DFT results

With GGA-PBE, we obtain for ZnPb2S3 in P3m1 (remark: without LO-TO splitting) an ω_max(Γ) of 284 1/cm.
Calculations on TiSiO4 in P-421m with GGA-PBE (remark: without LO-TO splitting) yield an ω_max(Γ) of 834 1/cm.
Calculations on LuBiGa2O6 in P4/mmm with GGA-PBEsol (remark: without LO-TO splitting) yield an ω_max(Γ) of 772 1/cm.
Calculations on Cs2SeBrF6 in Fm-3m with PET-MAD-S 1.6 (machine-learned potential) (remark: without LO-TO splitting) yield an ω_max(Γ) of 463 1/cm.
With PW91, we obtain for a sheet of CoCl2 (uniaxially strained by -0.75% along a shortest lattice vector) (remark: without LO-TO splitting) an ω_max(Γ) of 254 1/cm.
Calculations on a sheet of WSSe (isotropic in-plane strain of -1%) with GGA-PBEsol (remark: without LO-TO splitting) yield an ω_max(Γ) of 424 1/cm.
Calculations on ZrSiS in P4/nmm (under uniaxial strain of +1.6% in the [100] direction) with PET-MAD-S 1.6 (machine-learned potential) (remark: without LO-TO splitting) yield an ω_max(Γ) of 322 1/cm. As measured, unstrained ZrSiS (tetragonal PbFCl-type, P4/nmm) has a highest zone-centre phonon of 347 cm⁻¹ (single crystal, 300 K, Raman spectroscopy).
With TPSS, we obtain for NbN in Fm-3m (remark: without LO-TO splitting) an ω_max(Γ) of 424 1/cm.
Calculations on chalcopyrite AgAlSe2 in I-42d (-3% biaxial strain in the (110) plane) with PBE+D3(BJ) (remark: without LO-TO splitting) yield an ω_max(Γ) of 378 1/cm.
With GGA-PBEsol, we obtain for Al5P2As3 in I-4m2 (-1% uniaxial strain along [100]) (remark: without LO-TO splitting) an ω_max(Γ) of 448 1/cm.
Calculations on AlGaIn2Sb4 in Pm with PET-OMat-S (machine-learned potential) (remark: without LO-TO splitting) yield an ω_max(Γ) of 289 1/cm.
Calculations on Ti2SnBa3O9 in P4/mmm with rigid-ion Morse (force field) (remark: without LO-TO splitting) yield an ω_max(Γ) of 705 1/cm.
Calculations on Bi2ReBa in I-4m2 with SevenNet-l3i5 (machine-learned potential) (remark: without LO-TO splitting) yield an ω_max(Γ) of 155 1/cm.
With GGA-PBEsol, we obtain for In2AlN2As in P3m1 (remark: without LO-TO splitting) an ω_max(Γ) of 743 1/cm.
With PET-MAD-S 1.6 (machine-learned potential), we obtain for PbCdAs2 in P-4m2 (remark: without LO-TO splitting) an ω_max(Γ) of 198 1/cm.
Calculations on Sr2HfPbO6 in Pmm2 with MACE-MPA-0 (machine-learned potential) (remark: without LO-TO splitting) yield an ω_max(Γ) of 695 1/cm.
With MACE-MPA-0 (machine-learned potential), we obtain for NiMoSi in F-43m (remark: without LO-TO splitting) an ω_max(Γ) of 242 1/cm.
Calculations on FePI in Pmn21 (under uniaxial strain of -2% in the [010] direction) with revPBE (remark: without LO-TO splitting) yield an ω_max(Γ) of 385 1/cm.
Calculations on AlZn2V in P4/mmm with PET-MAD-S 1.6 (machine-learned potential) (remark: without LO-TO splitting) yield an ω_max(Γ) of 350 1/cm.
Calculations on polar orthorhombic ZrO2 ((001) plane strained biaxially by -1%) with GGA-PBEsol (remark: without LO-TO splitting) yield an ω_max(Γ) of 726 1/cm. Experiment gives unstrained ZrO2 (monoclinic, P21/c) a highest zone-centre phonon of 753 cm⁻¹ (powder, Raman spectroscopy).
With GGA-PBEsol, we obtain for Cd2STe in P3m1 (+3% biaxial strain in the (0001) plane) (remark: without LO-TO splitting) an ω_max(Γ) of 251 1/cm.
With rigid-ion Morse (force field), we obtain for ZnMg3O4 in Pm-3m ((001) plane strained biaxially by -1%) (remark: without LO-TO splitting) an ω_max(Γ) of 670 1/cm.
Calculations on ZnAu2GeS4 in I-42m with PET-MAD-S 1.6 (machine-learned potential) (remark: without LO-TO splitting) yield an ω_max(Γ) of 334 1/cm.
Calculations on In2NP in P3m1 with CHGNet 0.3.0 (machine-learned potential) (remark: without LO-TO splitting) yield an ω_max(Γ) of 368 1/cm.
With GGA-PBEsol, we obtain for Ge7Sn in P3m1 (remark: without LO-TO splitting) an ω_max(Γ) of 275 1/cm. Experimentally, Ge0.875Sn0.125 (alloy, diamond cubic, biaxially strained, Fd-3m) has a highest zone-centre phonon of 295 cm⁻¹ (film, 125 K, Raman spectroscopy).
Calculations on Co3Mn in R-3m with MEAM (force field) (remark: without LO-TO splitting) yield an ω_max(Γ) of 261 1/cm.
Calculations on Co3Cs2N2S in P6/mmm with PET-OMat-S (machine-learned potential) (remark: without LO-TO splitting) yield an ω_max(Γ) of 715 1/cm.
Calculations on rhombohedral NbKO3 with GGA-PBE (remark: without LO-TO splitting) yield an ω_max(Γ) of 586 1/cm. In experiments on it, the highest zone-centre phonon is 600 cm⁻¹ (A1(TO) frequency).
With PET-OMat-S (machine-learned potential), we obtain for GeSi3 in R3m (remark: without LO-TO splitting) an ω_max(Γ) of 485 1/cm. As measured, Si0.75Ge0.25 (diamond-type random alloy, Fd-3m) has a highest zone-centre phonon of 502 cm⁻¹ (film, 300 K, Raman scattering).
With GGA-PBE, we obtain for ScSbO4 in Cmmm (under +5.4% shear between [001] and [010]) (remark: without LO-TO splitting) an ω_max(Γ) of 731 1/cm.
With GGA-PBEsol, we obtain for Zn3MgS4 in P3m1 (remark: without LO-TO splitting) an ω_max(Γ) of 389 1/cm.
With GGA-PBEsol, we obtain for beta-NaS ((11-20) biaxial strain, ε∥ = +3%, ε⊥ = 0) (remark: without LO-TO splitting) an ω_max(Γ) of 437 1/cm. In the lab, unstrained NaS (P63/mmc) shows a highest zone-centre phonon of 450 cm⁻¹ (powder, Raman).